First-principles data

According to GGA-PBEsol, AgCuO2 (Pmmm, #47) has an electronic density of states near the Fermi level (within about 0.2 eV) of 0.498 states/eV per atom, a ⟨vF⟩ of 3.348 10⁵ m/s, a G_VRH of 15.52 GPa, a VRH-averaged elastic modulus E of 44.82 GPa, a Poisson's ratio νH in the Hill approximation of 0.444 and a polycrystalline longitudinal elastic wave velocity vl of 4.766 km s⁻¹.
At the r²SCAN0 level, Mg3BN3 (P4/mmm, #123) shows a volume of 10 Å³ per atom. In experiments on Mg3BN3 (P63/mmc), the volume is 12.46 Å³/atom (diffraction).
At the PBEsol+D3 level, Ba3Sb2O8 (R-3m, #166) (+2.4% biaxial strain in the (0001) plane, other dimensions held) shows an E_strained − E_unstrained of 9.161 meV per atom and an average in-plane stress (σxx + σyy)/2 (tensile > 0) of 3.396 GPa.
At the GGA-PBEsol level, Ir4RhAl5 (P4/m, #83) shows an electronic density of states near the Fermi level (within about 0.2 eV) of 0.286 states/eV per atom, a G_VRH of 115.6 GPa, a VRH-averaged elastic modulus E of 298.9 GPa, a C11 of 389.6 GPa, a C12 of 154.7 GPa and a C13 of 173.5 GPa.